First-principles data

Ti2TaMoGeSi in Pm, 2 + 2 superlattice by DFT (r2SCAN) → formation energy -0.41 eV per atom
Fe2GaGe in Fm-3m by DFT (PBEsol) → formation energy -0.13 eV per atom
MgHf2In in P4/mmm by hybrid DFT (HSE06) → formation energy -0.07 eV per atom
TiW in Pm-3m by DFT (PBEsol) → formation energy 0.07 eV per atom
PdPtTe2 in P-3m1, 3 + 3 superlattice by DFT (PBEsol) → formation energy -0.30 eV per atom
AgPN2 in I-42d by rSCAN (remark: doubtful: it includes the strain energy of another functional's geometry) → formation energy -0.13 eV per atom
LuNiAl2 in Cmcm by MACE-MPA-0 (machine-learned potential) → formation energy -0.66 eV per atom
RbHSO3 in P-1 by DFT (r2SCAN) → formation energy -1.54 eV per atom
SnGeSi2C2 in Pmm2, superlattice with 2/2 periodicity by vdW-DF2 → formation energy 0.57 eV per atom
Zn4S2TeSe in P222_1, superlattice with 2/2 periodicity by PET-OMat-S (machine-learned potential) → formation energy -0.68 eV per atom
ZrNi2SiGe in I4mm, superlattice with 3/3 periodicity by SevenNet-l3i5 (machine-learned potential) → formation energy -0.70 eV per atom
Rb2Al2AsP in P2/m, superlattice with 1/1 periodicity by hybrid DFT (HSE06) → formation energy -0.52 eV per atom
CuAsSe in Pnma by LAK (remark: doubtful: it includes the strain energy of another functional's geometry) → formation energy -0.20 eV per atom
Hf4Co2NiPd in Pmm2, 1 + 1 superlattice by OFR2 (remark: doubtful: it includes the strain energy of another functional's geometry) → formation energy -0.49 eV per atom
MnMoIr6 in P-6m2, superlattice with 1/1 periodicity by DFT-LDA (remark: doubtful: it includes the strain energy of another functional's geometry) → formation energy -0.20 eV per atom
HfTiAg2 in P4mm, 1 + 1 superlattice by r²SCAN-L (remark: doubtful: it includes the strain energy of another functional's geometry) → formation energy -0.03 eV per atom
AlB2-type niobium diboride by DFT (PBEsol) → formation energy -0.80 eV per atom; vs observed: formation enthalpy -181 kJ/mol (298 K, direct synthesis calorimetry)
η-AuSn4 in Ccce by DFT (r2SCAN) → formation energy 0.03 eV per atom; vs observed: AuSn4 (phase not stated): formation enthalpy -9.25 kcal/mol (298.15 K)
LaCuZn2Si in Imm2 by DFT (r2SCAN) → formation energy -0.48 eV per atom
ε-Cu3Sn in Pmmn by DFT (r2SCAN) → formation energy 0.03 eV per atom; vs observed: formation enthalpy -32.8 kJ/mol (orthorhombic Cu3Ti type)
indium monosulfide in Pnnm by PBEsol+D3 (remark: doubtful: it relaxed to a cell whose proportions differ from the given one's by over 8%) → formation energy -0.64 eV per atom; vs observed: formation enthalpy -138.1 kJ/mol (298.15 K)
La2Co2Si3Ge3 in Pmm2, superlattice with 1/1 periodicity by PET-OMat-S (machine-learned potential) → formation energy -0.63 eV per atom
Co4Ni4N in Pmm2, superlattice with 2/2 periodicity by DFT (r2SCAN) (remark: doubtful: it includes the strain energy of another functional's geometry) → formation energy 0.07 eV per atom
NiCo3Al2 in P4/mmm by PET-OMat-S (machine-learned potential) → formation energy -0.32 eV per atom
reidite (zirconium silicate) by SCAN (remark: doubtful: it includes the strain energy of another functional's geometry) → formation energy -3.45 eV per atom; vs observed: ZrSiO4 (zircon, I41/amd): formation enthalpy -2034.2 kJ/mol (298.15 K)
tetragonal LaC2 in I4/mmm by RPA@r²SCAN (remark: doubtful: it includes the strain energy of another functional's geometry) → formation energy -0.28 eV per atom; vs observed: formation enthalpy -17 kcal/mol, or -0.246 eV/atom (298 K)
TiMnCo4Sn2 in P4/nmm, superlattice with 2/2 periodicity by PET-OMat-S (machine-learned potential) → formation energy -0.25 eV per atom
CsRbCaMgSb2 in Pm, 2 + 2 superlattice by DFT (PBEsol) → formation energy -0.71 eV per atom
ScInTe2 in P-3m1, superlattice with 3/3 periodicity by optPBE-vdW → formation energy -0.80 eV per atom
NiSiGe in P4/nmm, superlattice with 1/1 periodicity by rSCAN → formation energy -0.20 eV per atom
Au2InSn in P-6m2, superlattice with 3/3 periodicity by DFT (r2SCAN) → formation energy -0.21 eV per atom
Cu3In in P6_3/mmc by DFT (r2SCAN) → formation energy -0.01 eV per atom